First-principles data

Q: What does HSE06+D3 give for C8H7BrO2 [P-1]?
A: The calculated band-gap energy is 3.47 eV.

Task: estimate the PBEsol result for Cs2Na2HfSe4 [C222] (on the lattice of Cs2Na2HfTe4).
Answer: calculated band-gap energy 2.32 eV

Task: estimate the optPBE-vdW result for tetragonal Al5PtPd2 [I4/mmm] (on the lattice of Al5PtNi2).
Answer: calculated band-gap energy 0.00 eV

Q: What does LDA+U give for rhombohedral MgCdZn2O4 [R3m]?
A: The calculated band-gap energy is 0.67 eV.

Q: What does HSE06 give for rhombohedral ZrSn5N8 [R-3m]?
A: The calculated band-gap energy is 1.77 eV.

Task: estimate the r2SCAN+SOC result for rhombohedral Sc4PtNi2Al [R-3m] (-1.5% biaxial strain in the (0001) plane).
Answer: calculated band-gap energy 0.00 eV

Task: estimate the GW (G0W0@PBEsol) result for CaZnOTe [P63mc] (on the lattice of SrZnOTe).
Answer: calculated band-gap energy 2.58 eV

Task: estimate the PBEsol result for tetragonal NiPdAuZn3 [I4/mmm] (+0.75% biaxial strain in the (110) plane).
Answer: calculated band-gap energy 0.00 eV

Q: What does r2SCAN+rVV10 give for monoclinic C8H20AsLiO4 [C2/c]?
A: The calculated band-gap energy is 0.64 eV.

Q: What does PBEsol give for monoclinic CoPtIr2Ge2Si6 [Pm]?
A: The calculated band-gap energy is 0.00 eV.

Q: What does B1WC give for tetragonal Pb2MoWO8 [I-4] (on the lattice of Ba2MoWO8)?
A: The calculated band-gap energy is 4.59 eV.

Task: estimate the MGGAC result for tetragonal ZrSiS4 [I4_1/a].
Answer: calculated band-gap energy 1.30 eV

Q: What does PBE0@PBE give for trigonal CdZnS2 [P3m1] (-2% biaxial strain in the (0001) plane)?
A: The calculated band-gap energy is 3.05 eV.

Q: What does BEEF-vdW give for rhombohedral Mg3Hg4Se2Te5 [R3m] (-0.8% uniaxial strain along [0001])?
A: The calculated band-gap energy is 0.00 eV.

Task: estimate the HSE06 result for trigonal Zr2Ni12Si7 [P-3] (-3.6% biaxial strain in the (11-20) plane).
Answer: calculated band-gap energy 0.00 eV

When unstrained GeSe (Pnma) is measured, the band gap is 1.13 eV (single crystal, room-temperature absorption).
Task: estimate the HISS result for hexagonal GeSe [P6_3/mmc] (-1.2% biaxial strain in the (10-10) plane).
Answer: calculated band-gap energy 0.00 eV